## Au2Tm (I4/mmm)
BLYP results
volume: 22 Å³ per atom
experiment: volume 19.69 Å³/atom (diffraction)